According to AFQMC, tetragonal In2CaSe4 (space group I422) has a crystal binding energy relative to isolated atoms of 3.546 eV atom⁻¹.

According to mBJ, trigonal LaKSe2 (space group P-3m1) has a m_h* (harmonic average over directions) of 0.946 m_0.

At the DFT-PBEsol level, tetragonal GaYP2 (space group P-4m2) shows a formation enthalpy of -0.55 eV atom⁻¹.

At the DFT (r2SCAN) level, wurtzite zinc sulfide (space group P63mc) (-2.4% [11-20] uniaxial strain, lateral dimensions fixed) shows a strain energy of 4.744 meV atom⁻¹ and a uniaxial stress σ (positive in tension) of -3.158 GPa.

At the DFT-PBEsol level, rhombohedral Mo2V3 (space group R-3m) shows a mean density of states in a window of roughly ±0.2 eV centred on E_F of 0.859 states/eV per atom.

At the PET-MAD-S 1.6 (machine-learned potential) level, InGa2AlN2Sb2 (space group Pm) shows a mean atomic volume of 19.8 Å3/atom.

At the r²SCAN+D3(BJ)-ATM level, monoclinic ZrSnS3Se (space group Cm) shows a formation enthalpy of -1.12 eV atom⁻¹.

According to optB88-vdW, trigonal Bi2In5Cs (space group P3m1) (at the lattice parameters of CsNa5Bi2) has a calculated band gap of 0.00 eV.

At the SevenNet-0 (machine-learned potential) level, rhombohedral TiSc2CaO6 (space group R-3) shows an elastic stiffness constant C44 of 33.15 GPa, a polycrystalline Poisson's ratio ν (Hill average) of 0.262, a longitudinal acoustic velocity (polycrystalline average) of 6.992 km/s, a polycrystalline shear wave velocity of 3.968 km/s and a θ_D^el of 552.5 K.

According to hybrid DFT (HSE06), cubic V3P (space group Pm-3n) has a formation enthalpy of -0.82 eV atom⁻¹.

At the hybrid DFT (HSE06) level, In4AsP2Te (space group Cmmm) shows a mean atomic volume of 23.2 Å3/atom.

According to r²SCAN+SOC, orthorhombic Ta2ZrMoSi2 (space group Fmm2) has a formation enthalpy of -0.56 eV atom⁻¹.

At the DFT-PBEsol level, tetragonal Ag2BaS2 (space group I4/mmm) shows a mean atomic volume of 21.6 Å3/atom. As measured, Ag2BaS2 (P-3m1) has a volume of 23.97 Å³/atom (diffraction).

According to DFT-PBEsol, trigonal Sn2YN3 (space group P-3m1) has a compression modulus of 150 GPa.

At the hybrid DFT (HSE06) level, tetragonal ZnAgAu2 (space group P4/mmm) (under 12 GPa) shows a mean atomic volume of 15.4 Å3/atom.

According to MACE-MPA-0 (machine-learned potential), rhombohedral ZnCd2MgSe4 (space group R3m) has an elastic stiffness constant C44 of 13.36 GPa, a polycrystalline Poisson's ratio ν (Hill average) of 0.341, a longitudinal acoustic velocity (polycrystalline average) of 3.729 km/s, a polycrystalline shear wave velocity of 1.834 km/s and a θ_D^el of 202.5 K.